{"formula": "tetragonal Au3RhHf2", "sg": "P4mm", "case": "[110] axis strained uniaxially by +1%", "xc": "HISS", "volume per atom [Å³ per atom]": 17.8}
{"formula": "cubic CuAgIrTi", "sg": "F-43m", "xc": "PBEsol", "lowest optical phonon frequency at Γ (imaginary shown as negative) [cm⁻¹]": 125.1}
{"formula": "monoclinic ordered MoS0.5Se1.5", "sg": "C2/m", "xc": "r2SCAN+rVV10", "formation enthalpy [eV per atom]": -0.56}
{"formula": "tetragonal InAgCl4", "sg": "I-4", "case": "under 3 GPa", "xc": "PET-MAD-S 1.6 (machine-learned potential)", "remark": "without LO-TO splitting", "maximum zone-center phonon frequency (no LO-TO splitting) [cm⁻¹]": 330}
{"formula": "Ir2RhZn", "sg": "Pmm2", "xc": "PBEsol", "electrical resistivity at 300 K [μΩ-cm]": 16.2}
{"formula": "rhombohedral ordered InP0.6As0.4", "sg": "R3m", "xc": "PET-MAD-S 1.6 (machine-learned potential)", "formation enthalpy [eV per atom]": -0.37}
{"formula": "triclinic ordered InTe0.5S2.5", "sg": "P1", "xc": "PBEsol", "incompressibility [GPa]": 19}
{"formula": "tetragonal InHg2CuSe4", "sg": "I-4", "case": "+1% biaxial strain parallel to (001)", "xc": "PBEsol", "lowest optical phonon frequency at Γ (imaginary shown as negative) [cm⁻¹]": 29.63}
{"formula": "cubic AuCu4Lu", "sg": "F-43m", "xc": "MACE-MPA-0 (machine-learned potential)", "longitudinal sound velocity vl (polycrystalline) [km s⁻¹]": 3.870, "speed of sound (shear waves, polycrystal) [km s⁻¹]": 1.987, "θD from the mean sound velocity [K]": 270.1, "expt.": "Debye temperature 265 K (polycrystal, calorimetric, relaxation calorimetry)"}
{"formula": "Hf3TaCN3", "sg": "P3m1", "xc": "r2SCAN", "ρab (phonon-limited, 300 K) [μΩ-cm]": 78.51, "ρph(300 K) along c [μΩ-cm]": 29.32, "electron-phonon coupling constant λ": 0.492, "electron mean free path at room temperature [nm]": 4.817}
{"formula": "tetragonal PdPtNb2", "sg": "I4/mmm", "xc": "PBEsol", "electrical resistivity at 300 K [μΩ-cm]": 11.0}
{"formula": "rhombohedral InGa3AsBi3", "sg": "R3m", "xc": "HSE12", "volume per atom [Å³ per atom]": 30.9}
{"formula": "orthorhombic ordered Sn0.5Ge0.5", "sg": "Pmm2", "xc": "r2SCAN", "volume per atom [Å³ per atom]": 28.8}
{"formula": "Mg4Co3PtSb4", "sg": "P-43m", "xc": "r2SCAN-L", "volume per atom [Å³ per atom]": 18.8}
{"formula": "rhombohedral AlAu3", "sg": "R-3m", "xc": "r2SCAN+SOC", "remark": "doubtful", "Fermi velocity averaged over the Fermi surface [10⁵ m/s]": 6.995}
{"formula": "monoclinic Au2ScLuO6", "sg": "P2/m", "case": "using the ScGaAu2O6 cell parameters", "xc": "PBEsol", "lowest optical phonon frequency at Γ (imaginary shown as negative) [cm⁻¹]": -70.36}
{"formula": "CsCuCdSe2", "sg": "Cmme", "xc": "PBEsol+D3", "calculated Eg^dir [eV]": 1.782}
{"formula": "ZrPtSe2Te2", "sg": "Cm", "xc": "SCAN+rVV10", "density of states within about 0.4 eV of the Fermi energy [states/eV per atom]": 0.203}
{"formula": "triclinic Ag4Mg2Si2Se5S3", "sg": "P1", "xc": "PBEsol", "formation enthalpy [eV per atom]": -0.55}
{"formula": "orthorhombic C4N6", "sg": "Cmce", "case": "under 2 GPa", "xc": "rVV10", "volume per atom [Å³ per atom]": 12.1, "expt.": "C4N6 (Cmce) at ambient pressure: volume 14.21 Å³/atom (150 K, diffraction)"}
{"formula": "tetragonal Cd3S2Se", "sg": "P-4m2", "xc": "HSE06", "calculated Eg [eV]": 1.78}
{"formula": "cubic RuW", "sg": "Pm-3m", "xc": "PBEsol+SOC", "remark": "doubtful", "magnetic moment [μ_B/atom]": 0.33}
{"formula": "orthorhombic Ga2InCo4Mn", "sg": "Pmmm", "xc": "r2SCAN", "remark": "doubtful", "magnetic moment [μ_B/atom]": 0.64}
{"formula": "Tl2GeSeTe", "sg": "P21/m", "xc": "HSE06", "calculated Eg^dir [eV]": 0.973}
{"formula": "YScO2S", "sg": "P4mm", "xc": "PET-OMat-S (machine-learned potential)", "lowest optical phonon frequency at Γ (imaginary shown as negative) [cm⁻¹]": 127.4, "orientation-averaged phonon thermal conductivity at room temperature [W/(m·K)]": 9.499, "κph(300 K) perpendicular to the c axis [W/(m·K)]": 11.06, "c-axis lattice thermal conductivity at room temperature [W/(m·K)]": 6.369, "average lattice thermal conductivity of the isotopically pure crystal at room temperature [W/(m·K)]": 9.516}
{"formula": "hexagonal In2AuPtTi2", "sg": "P-6m2", "xc": "PBEsol", "density of states within about 0.2 eV of the Fermi energy [states/eV per atom]": 0.796, "Voigt–Reuss–Hill shear modulus [GPa]": 44.98, "VRH-averaged elastic modulus E [GPa]": 122.3, "C11 [GPa]": 236.1, "C12 [GPa]": 148.8, "C13 [GPa]": 79.95}
{"formula": "monoclinic WK2O2F4", "sg": "C2/m", "xc": "PBEsol", "remark": "without LO-TO splitting", "maximum zone-center phonon frequency (no LO-TO splitting) [cm⁻¹]": 853}
{"formula": "rhombohedral SnPb3STe3", "sg": "R3m", "case": "[0001] axis strained uniaxially by -1%", "xc": "PET-OMAD-S (machine-learned potential)", "lowest optical phonon frequency at Γ (imaginary shown as negative) [cm⁻¹]": 35.45}
{"formula": "tetragonal NiLaO2", "sg": "P4/mmm", "case": "-3% biaxial strain parallel to (100)", "xc": "PBEsol", "magnetic moment [μ_B/atom]": 0.00}
{"formula": "Na2SnTeO6", "sg": "R3", "case": "-2% uniaxial strain along [0001]", "xc": "r2SCAN", "volume per atom [Å³ per atom]": 12.8, "expt.": "unstrained Na2SnTeO6 (P21/c): volume 11.35 Å³/atom (diffraction)"}
{"formula": "tetragonal Be4HgS5", "sg": "I-4m2", "case": "[110] axis strained uniaxially by -3%", "xc": "HSE06", "calculated Eg [eV]": 3.00}
{"formula": "orthorhombic ordered GaP0.25As0.75", "sg": "Amm2", "case": "using the In4PAs3 cell parameters", "xc": "r2SCAN", "calculated Eg [eV]": 0.00, "expt.": "GaP0.25As0.75 (alloy, F-43m): band gap 1.72 eV (film, photoluminescence)"}